Simulation summary

Q: What does DFT-r2SCAN give for AlSc3O6 (R3)?
A: The minimum optical phonon frequency ω_min at the Γ point (imaginary modes negative) is 220.2 cm⁻¹, the mean high-frequency relative permittivity is 4.152, the polarization-averaged long-wavelength refractive index is 2.038 and the birefringence n∥ − n⊥ relative to the optic axis is -0.066.

Q: What does optB88-vdW give for InScS2 (R-3m)?
A: The enthalpy of formation is -1.6 eV per atom.

Task: estimate the DFT-PBEsol result for hexagonal perovskite barium nickelate (+1.5% (10-10) biaxial strain, out-of-plane dimension fixed).
Answer: minimum optical phonon frequency ω_min at the Γ point (imaginary modes negative) -45.10 cm⁻¹

Task: estimate the DFT-PBEsol result for hexagonal Gd2O3 (P-3m1) (-1.2% biaxial strain in the (10-10) plane).
Answer: volume per atom 14 A^3/atom
Measurements on unstrained Gd2O3 (Ia-3) find a volume of 15.70 Å³/atom (diffraction).

Q: What does optB88-vdW give for GaSrN (P4/nmm) (uniaxially strained by -3% along [100])?
A: The mean density of states in a window of roughly ±0.2 eV centred on EF is 0.168 states/eV per atom, the energy difference ΔE with respect to the unstrained lattice is 5.098 meV per atom and the uniaxial stress (tension positive) is -2.970 GPa.

Task: estimate the r²SCAN+D3(BJ)-ATM result for MgBe2ZnSeS3 (Cm).
Answer: enthalpy of formation -1.2 eV per atom

Q: What does DFT-PBEsol give for Al2In3P4Sb (Imm2)?
A: The transverse wave speed cT in a polycrystalline solid is 2.767 km s⁻¹, the Debye temperature from elastic wave velocities is 314.8 K and the mh* (harmonic average over directions) is 0.334 m_e.

Task: estimate the MACE-MPA-0 (machine-learned potential) result for MgCdZn3S5 (R3m).
Answer: compression modulus 62 GPa

Task: estimate the DFT-r2SCAN result for BaMgCO3F2 (P63/m).
Answer: calculated direct band gap 6.547 eV

Task: estimate the r²SCAN-L result for AgBaO2 (P4/mmm).
Answer: mean density of states in a window of roughly ±0.4 eV centred on EF 0.218 states/eV per atom

Task: estimate the DFT-PBEsol result for cubic perovskite cesium calcium chloride (remark: without LO-TO splitting).
Answer: highest optical phonon frequency at Γ 270 cm⁻¹

Q: What does DFT-r2SCAN give for AgInSe2O8 (C2/m) (remark: doubtful)?
A: The mh* (harmonic average over directions) is 3.971 m_e.

Task: estimate the PET-OMAD-S (machine-learned potential) result for ordered Ge0.125Si0.875 (Cmm2).
Answer: enthalpy of formation 0.1 eV per atom

Task: estimate the DFT (LDA) result for lithium indium telluride (LiInTe2) (P-3m1).
Answer: volume per atom 25 A^3/atom

Task: estimate the DFT (LDA) result for beta-GaCo (remark: without LO-TO splitting).
Answer: highest optical phonon frequency at Γ 251 cm⁻¹

Task: estimate the DFT-r2SCAN result for GaAl4N5 (I-4).
Answer: density ρ 3.876 g/cm3, average nearest-neighbour interatomic distance 1.896 angstrom, a 6.948 angstrom, lattice constant c 4.396 angstrom and mean N–neighbor distance (4 nearest neighbors) 1.903 angstrom